Computed values

Au$_3$NbSe$_3$S (R3m, No. 160); DFT (PBE); calculated density: 7.033 g/cm3; average nearest-neighbour interatomic distance: 2.475 Å; lattice parameter a: 8.514 Å; c-axis lattice parameter: 10.75 Å; average bond length from Se to its 4 closest atoms: 2.594 Å; average bond length from S to its 4 closest atoms: 2.467 Å
ordered YAl$_{1.5}$In$_{1.5}$N$_4$ (Cmm2, No. 35); DFT (PBE); calculated density: 5.194 g/cm3; average nearest-neighbour interatomic distance: 2.052 Å; lattice parameter a: 6.959 Å; cell parameter along the b axis: 6.964 Å; c-axis lattice parameter: 9.437 Å; average bond length from Al to its 6 closest atoms: 2.368 Å
KHF2 (I4/mcm); DFT-LDA; calculated density: 2.672 g/cm3; average nearest-neighbour interatomic distance: 1.519 Å; lattice parameter a: 5.463 Å; c-axis lattice parameter: 6.507 Å; average bond length from K to its 8 closest atoms: 2.645 Å [experiment: density = 2.37 g/cm³, a = 5.67, c = 6.81 Å (tetragonal)]
Ca$_3$Ag$_3$SbP$_2$ (P$\bar{6}$2m, No. 189); r2SCAN meta-GGA; calculated density: 5.353 g/cm3; average nearest-neighbour interatomic distance: 2.822 Å; lattice parameter a: 7.220 Å; c-axis lattice parameter: 8.623 Å; average bond length from Sb to its 9 closest atoms: 3.062 Å
Cd3AuP6 (P-1); DFT (PBEsol); calculated density: 5.929 g/cm3; average nearest-neighbour interatomic distance: 2.347 Å; lattice parameter a: 5.005 Å; cell parameter along the b axis: 5.695 Å; c-axis lattice parameter: 8.003 Å; average bond length from Au to its 2 closest atoms: 2.365 Å
ordered Hf$_{0.5}$Ti$_{0.5}$SiO$_4$ (P1, No. 1); DFT (PBE); calculated density: 2.904 g/cm3; average nearest-neighbour interatomic distance: 1.715 Å; cell parameter along the b axis: 5.343 Å; c-axis lattice parameter: 9.541 Å; average bond length from Ti to its 4 closest atoms: 1.814 Å; average bond length from Hf to its 4 closest atoms: 1.944 Å
ordered HfGe$_{0.5}$Si$_{1.5}$N$_4$ (Pm, No. 6); DFT (PBEsol); calculated density: 5.900 g/cm3; average nearest-neighbour interatomic distance: 1.796 Å; lattice parameter a: 7.925 Å; cell parameter along the b axis: 3.081 Å; c-axis lattice parameter: 7.992 Å; β (conventional cell): 115.5 °
calcium ruthenium oxide CaRuO$_3$ (I4/mcm, No. 140); DFT (PBEsol); calculated density: 5.563 g/cm3; average nearest-neighbour interatomic distance: 2.028 Å; lattice parameter a: 5.466 Å; c-axis lattice parameter: 7.558 Å; average bond length from Ca to its 12 closest atoms: 2.731 Å
HfZrTi2O8 (P1); DFT (PBE); calculated density: 6.128 g/cm3; average nearest-neighbour interatomic distance: 1.922 Å; lattice parameter a: 4.990 Å; cell parameter along the b axis: 4.997 Å; c-axis lattice parameter: 5.397 Å; average bond length from Zr to its 7 closest atoms: 2.167 Å
La3LuZr4O14 (R-3m); DFT (PBEsol); calculated density: 6.500 g/cm3; average nearest-neighbour interatomic distance: 2.135 Å; lattice parameter a: 7.532 Å; c-axis lattice parameter: 18.41 Å; average bond length from La to its 8 closest atoms: 2.524 Å; average bond length from Lu to its 8 closest atoms: 2.455 Å
marcasite-type FeSe$_2$; r2SCAN meta-GGA; calculated density: 7.193 g/cm3; average nearest-neighbour interatomic distance: 2.361 Å; lattice parameter a: 4.783 Å; cell parameter along the b axis: 5.759 Å; c-axis lattice parameter: 3.583 Å; average bond length from Se to its 3 closest atoms: 2.372 Å [experiment: density = 7.07 g/cm³ (ferroselite, calculated from unit cell, X-ray density), a = 4.801, b = 5.787, c = 3.586 Å (single crystal, on the paper's own axes)]
Sr$_2$PbAl$_3$Ge$_3$H$_3$ (R3, No. 146); r2SCAN meta-GGA; calculated density: 4.838 g/cm3; average nearest-neighbour interatomic distance: 2.110 Å; lattice parameter a: 7.315 Å; c-axis lattice parameter: 15.20 Å; average bond length from Sr to its 3 closest atoms: 2.481 Å; average bond length from Pb to its 3 closest atoms: 2.628 Å
Ga2S3 (R-3c); DFT (PBE); calculated density: 4.180 g/cm3; average nearest-neighbour interatomic distance: 2.415 Å; lattice parameter a: 6.210 Å; c-axis lattice parameter: 16.82 Å; average bond length from Ga to its 6 closest atoms: 2.491 Å [experiment: Ga2S3 (α): density = 3.65 g/cm³]
Ag$_2$CuNiAu$_4$Sn$_4$ (C2/m, No. 12); DFT (PBE); calculated density: 11.19 g/cm3; average nearest-neighbour interatomic distance: 2.753 Å; lattice parameter a: 6.071 Å; cell parameter along the b axis: 13.30 Å; c-axis lattice parameter: 5.885 Å; β (conventional cell): 92.09 °
ordered Sn$_{0.5}$Si$_{0.2}$Ge$_{0.3}$ (R3m, No. 160); DFT (PBEsol); calculated density: 5.147 g/cm3; average nearest-neighbour interatomic distance: 2.571 Å; lattice parameter a: 4.267 Å; c-axis lattice parameter: 53.27 Å; average bond length from Ge to its 4 closest atoms: 2.563 Å; average bond length from Si to its 4 closest atoms: 2.559 Å
ordered HfSi$_{0.5}$Ge$_{0.5}$Te$_4$ (Cm, No. 8); PBE+D3(BJ); calculated density: 7.407 g/cm3; average nearest-neighbour interatomic distance: 2.716 Å; lattice parameter a: 15.52 Å; cell parameter along the b axis: 3.947 Å; c-axis lattice parameter: 10.82 Å; β (conventional cell): 90.21 °